DFT results

1. R8 Ge [R-3, #148]: PET-OMat-S (machine-learned potential) mean atomic volume 21.7 Å³ per atom [measured: Ge (Fd-3m): volume = 22.63 Å³/atom (diffraction)]